Computed values

formula, space group, case, functional, remark, result, measured
ScZr4Se8, R-3m, "neutral Zr vacancy (site 2 of 2), 26-atom cell", GFN1-xTB (tight binding), doubtful: it relaxed to a cell whose proportions differ from the given one's by over 8%, average DOS within approximately ±0.4 eV of the Fermi level 2.266 states/eV per atom, -
monoclinic Ag2 Al5 Cu3, Cm, -, LDA, -, average DOS within approximately ±0.4 eV of the Fermi level 0.229 states/eV per atom, -
orthorhombic Ca2 Sr1 Te3 (001) surface, Immm, 20.4 Å film, HSE06, -, ⟨dNN⟩ 3.175 Å; z_max − z_min of the slab's atomic positions 18.64 Å; minimum interatomic distance 3.081 Å, -
Fe3Ni7, C2/m, -, PBEsol, -, bulk modulus B 220 GPa, -
orthorhombic Mo1 P1 Rh1, Pnma, "neutral P_{Rh} defect, 24-atom cell", r²SCAN, -, average DOS within approximately ±0.4 eV of the Fermi level 0.541 states/eV per atom, -
L12 Fe₃Ge, -, -, WC, -, average DOS within approximately ±0.2 eV of the Fermi level 0.757 states/eV per atom; average electron speed at the Fermi level 2.323 10⁵ m/s; spin polarisation near the Fermi level -62.12 %; maximum local spin moment 2.127 Bohr magnetons, "ordered moment 2.2 μB (for Fe, by magnetisation measurements)"
tetragonal Ge1 O6 Ti2 (001) surface, P4₂/mnm, 4.4 Å film, r²SCAN+D3(BJ)-ATM, -, γ_surf 2.56 J m⁻², -
tetragonal Co1 La2 N1 Ni1, P4/mmm, "neutral V_{Ni} defect, 30-atom cell", N12, -, average DOS within approximately ±0.4 eV of the Fermi level 0.723 states/eV per atom, -
cubic Fe1 Ir1 Ru1 Si1, F4̄3m, -, HSE06, -, average DOS within approximately ±0.2 eV of the Fermi level 0.361 states/eV per atom; spin polarisation near the Fermi level -34.21 %; maximum local spin moment 3.603 Bohr magnetons, -
PbSn3Te4, Cmmm, "Bi substituting for Sn (site 1 of 2), 1 in 12", r²SCAN, -, substitution energy E_sub 0.79 eV, -
cubic Mn3 Rh1 (111) surface, Pm3̄m, 10.3 Å film, HSE06, -, magnetic moment per atom 1.71 μB/atom, -
orthorhombic C3 Fe1 La3 (110) surface, Cmcm, 13.4 Å film, HSE06, doubtful: it includes the strain energy of another functional's geometry, γ_surf 1.60 J m⁻², -